Crystal, Symmetry, Method, Volume [Å³/atom], measured
La2TiZnTa2O2, P-4m2, hybrid DFT (HSE06), 21.4, -
carbon dioxide, Pnma, rev-vdW-DF2, 14.3, "CO2 (Pa-3): volume = 14.82 Å³/atom (150 K, diffraction)"